{"compound": "ZnTiF6", "space_group": "Fm-3m", "system": "P = 8 GPa", "method": "DFT-HSE06", "cell length a [Å]": 7.609, "mass per unit volume [g/cm3]": 3.426, "average nearest-neighbor distance [Å]": 1.855, "shortest center-to-vertex distance in the Zn coordination polyhedron [Å]": 1.966, "longest Zn bond length in the first coordination shell [Å]": 1.966, "relative change in volume ΔV/V0 [%]": -7.005}
{"compound": "H6SeSBr2", "space_group": "R3m", "method": "HSE06+D3", "cell length a [Å]": 5.550, "lattice constant c [Å]": 18.53, "mass per unit volume [g/cm3]": 2.791, "average nearest-neighbor distance [Å]": 1.608, "shortest center-to-vertex distance in the Br coordination polyhedron [Å]": 2.226, "longest Br bond length in the first coordination shell [Å]": 2.266}
{"compound": "Ga2Al6P6BiSb", "space_group": "Cm", "method": "DFT-r2SCAN", "cell length a [Å]": 27.30, "cell parameter along the b axis [Å]": 3.984, "lattice constant c [Å]": 6.902, "mass per unit volume [g/cm3]": 3.740, "average nearest-neighbor distance [Å]": 2.408, "lattice angle β of the conventional cell [°]": 104.6}
{"compound": "Hg2Cd6S7Se", "space_group": "P3m1", "system": "+2% biaxial strain in the (11-20) plane", "method": "DFT-HSE06", "cell length a [Å]": 4.242, "lattice constant c [Å]": 27.89, "mass per unit volume [g/cm3]": 5.381, "average nearest-neighbor distance [Å]": 2.577, "shortest center-to-vertex distance in the Cd coordination polyhedron [Å]": 2.568, "longest Cd bond length in the first coordination shell [Å]": 2.637}
{"compound": "Na3Sc3Ga2N6", "space_group": "P-6", "system": "-0.8% biaxial strain in the (0001) plane", "method": "DFT-r2SCAN", "cell length a [Å]": 6.848, "lattice constant c [Å]": 4.541, "mass per unit volume [g/cm3]": 3.848, "average nearest-neighbor distance [Å]": 2.017, "shortest center-to-vertex distance in the Ga coordination polyhedron [Å]": 1.861, "longest Ga bond length in the first coordination shell [Å]": 1.901}
{"compound": "ZrTi2PdNi3P4", "space_group": "Pm", "system": "(001) in-plane biaxial strain of +3%", "method": "DFT-r2SCAN", "cell length a [Å]": 6.368, "cell parameter along the b axis [Å]": 3.750, "lattice constant c [Å]": 6.781, "mass per unit volume [g/cm3]": 6.088, "average nearest-neighbor distance [Å]": 2.349, "shortest center-to-vertex distance in the Zr coordination polyhedron [Å]": 2.631}
{"compound": "Mn4Si7", "space_group": "P-4c2", "method": "DFT-r2SCAN", "cell length a [Å]": 5.456, "lattice constant c [Å]": 17.15, "mass per unit volume [g/cm3]": 5.417, "average nearest-neighbor distance [Å]": 2.291, "shortest center-to-vertex distance in the Si coordination polyhedron [Å]": 2.270, "longest Si bond length in the first coordination shell [Å]": 2.875, "experimental value": "a = 5.525, c = 17.463 Å (tetragonal), density 5.186 g/cm³ (tetragonal Mn4Si7 type)"}
{"compound": "CuAuSn", "space_group": "I4/mmm", "system": "+3% biaxial strain in the (001) plane", "method": "DFT-r2SCAN", "cell length a [Å]": 4.244, "lattice constant c [Å]": 12.38, "mass per unit volume [g/cm3]": 11.29, "average nearest-neighbor distance [Å]": 2.678, "shortest center-to-vertex distance in the Cu coordination polyhedron [Å]": 2.651, "longest Cu bond length in the first coordination shell [Å]": 3.001}
{"compound": "C6H4F8N2O6", "space_group": "P-1", "system": "-1% uniaxial deformation along [100]", "method": "HSE06+D3", "cell length a [Å]": 4.968, "cell parameter along the b axis [Å]": 6.353, "lattice constant c [Å]": 8.990, "mass per unit volume [g/cm3]": 2.102, "average nearest-neighbor distance [Å]": 1.260, "shortest center-to-vertex distance in the O coordination polyhedron [Å]": 1.198}
{"compound": "Ta4Ru2NiAl9", "space_group": "P4mm", "system": "(001) in-plane biaxial strain of -3%", "method": "DFT-r2SCAN", "cell length a [Å]": 3.785, "lattice constant c [Å]": 16.57, "mass per unit volume [g/cm3]": 8.586, "average nearest-neighbor distance [Å]": 2.653, "shortest center-to-vertex distance in the Ta coordination polyhedron [Å]": 2.676, "longest Ta bond length in the first coordination shell [Å]": 2.924}
{"compound": "Ta11Cr", "space_group": "Cmmm", "system": "at 4 GPa", "method": "DFT-r2SCAN", "cell length a [Å]": 4.603, "cell parameter along the b axis [Å]": 13.78, "lattice constant c [Å]": 6.523, "mass per unit volume [g/cm3]": 16.39, "average nearest-neighbor distance [Å]": 2.772, "shortest center-to-vertex distance in the Cr coordination polyhedron [Å]": 2.727}
{"compound": "IrCoAl2", "space_group": "P4/mmm", "system": "(001) in-plane biaxial strain of +1%", "method": "DFT-r2SCAN", "cell length a [Å]": 2.960, "lattice constant c [Å]": 5.752, "mass per unit volume [g/cm3]": 10.06, "average nearest-neighbor distance [Å]": 2.515, "shortest center-to-vertex distance in the Co coordination polyhedron [Å]": 2.490, "longest Co bond length in the first coordination shell [Å]": 2.490}
{"compound": "NiAu3In", "space_group": "I4mm", "method": "DFT-r2SCAN", "cell length a [Å]": 3.130, "lattice constant c [Å]": 17.26, "mass per unit volume [g/cm3]": 15.02, "average nearest-neighbor distance [Å]": 2.753, "shortest center-to-vertex distance in the Au coordination polyhedron [Å]": 2.637, "longest Au bond length in the first coordination shell [Å]": 3.300}
{"compound": "C27H20OSe2", "space_group": "P-1", "method": "HSE06+D3", "cell length a [Å]": 7.958, "cell parameter along the b axis [Å]": 10.84, "lattice constant c [Å]": 13.50, "mass per unit volume [g/cm3]": 1.607, "average nearest-neighbor distance [Å]": 1.177, "experimental value": "a = 10.93, b = 13.673, c = 8.052 Å (single crystal, 298.2 K, single-crystal X-ray diffraction, on the paper's own axes)"}
{"compound": "1T-VSe2", "space_group": "P-3m1", "system": "P = 0.5 GPa", "method": "r²SCAN+D3(BJ)", "cell length a [Å]": 3.395, "lattice constant c [Å]": 6.023, "mass per unit volume [g/cm3]": 5.771, "average nearest-neighbor distance [Å]": 2.486, "experimental value": "VSe2 (1T, P-3m1) at ambient pressure: a = 3.35, c = 6.12 Å"}
{"compound": "ZnTe", "space_group": "P6422", "system": "P = 6 GPa", "method": "DFT-HSE06", "cell length a [Å]": 4.169, "lattice constant c [Å]": 9.484, "mass per unit volume [g/cm3]": 6.734, "average nearest-neighbor distance [Å]": 2.616, "shortest center-to-vertex distance in the Zn coordination polyhedron [Å]": 2.616, "longest Zn bond length in the first coordination shell [Å]": 2.616, "experimental value": "ZnTe (cubic, F-43m) at ambient pressure: density 5.72 g/cm³ (298 K)"}
{"compound": "TiSn3S6Se2", "space_group": "C2", "system": "(100) in-plane biaxial strain of -1.6%", "method": "DFT-r2SCAN", "cell length a [Å]": 12.68, "cell parameter along the b axis [Å]": 7.276, "lattice constant c [Å]": 7.273, "mass per unit volume [g/cm3]": 4.469, "average nearest-neighbor distance [Å]": 2.513, "shortest center-to-vertex distance in the S coordination polyhedron [Å]": 2.379}
{"compound": "Ba3Ti2O7", "space_group": "Imm2", "method": "DFT-r2SCAN", "cell length a [Å]": 4.002, "cell parameter along the b axis [Å]": 21.30, "lattice constant c [Å]": 4.037, "mass per unit volume [g/cm3]": 5.980, "average nearest-neighbor distance [Å]": 2.150, "shortest center-to-vertex distance in the Ba coordination polyhedron [Å]": 2.742}
{"compound": "Sr2CoTaO6", "space_group": "Fm-3m", "method": "DFT-r2SCAN", "cell length a [Å]": 7.779, "mass per unit volume [g/cm3]": 7.212, "average nearest-neighbor distance [Å]": 2.087}
{"compound": "V5Mo3", "space_group": "P4/mmm", "system": "-1.2% uniaxial deformation along [001]", "method": "DFT-r2SCAN", "cell length a [Å]": 3.060, "lattice constant c [Å]": 11.97, "mass per unit volume [g/cm3]": 8.035, "average nearest-neighbor distance [Å]": 2.624, "shortest center-to-vertex distance in the Mo coordination polyhedron [Å]": 2.617, "longest Mo bond length in the first coordination shell [Å]": 2.647}
{"compound": "KNaTa2O6", "space_group": "Amm2", "system": "+1.5% biaxial strain in the (001) plane", "method": "DFT-PBEsol", "cell length a [Å]": 8.056, "cell parameter along the b axis [Å]": 5.698, "lattice constant c [Å]": 5.555, "mass per unit volume [g/cm3]": 6.771, "average nearest-neighbor distance [Å]": 2.151, "shortest center-to-vertex distance in the K coordination polyhedron [Å]": 2.777}
{"compound": "Sn3HfSSe7", "space_group": "Cm", "system": "+0.5% uniaxial deformation along [010]", "method": "r²SCAN+rVV10", "cell length a [Å]": 25.50, "cell parameter along the b axis [Å]": 3.802, "lattice constant c [Å]": 6.607, "mass per unit volume [g/cm3]": 5.976, "average nearest-neighbor distance [Å]": 2.667, "shortest center-to-vertex distance in the Sn coordination polyhedron [Å]": 2.679}
{"compound": "SrCuF4", "space_group": "I4/mcm", "method": "DFT-r2SCAN", "cell length a [Å]": 5.658, "lattice constant c [Å]": 10.62, "mass per unit volume [g/cm3]": 4.439, "average nearest-neighbor distance [Å]": 1.994, "experimental value": "a = 5.643, c = 10.672 Å (diffraction)"}
{"compound": "Ni6CuGe", "space_group": "P-6m2", "method": "DFT-PBEsol", "cell length a [Å]": 4.968, "lattice constant c [Å]": 4.038, "mass per unit volume [g/cm3]": 9.397, "average nearest-neighbor distance [Å]": 2.464, "shortest center-to-vertex distance in the Ge coordination polyhedron [Å]": 2.484, "longest Ge bond length in the first coordination shell [Å]": 2.489}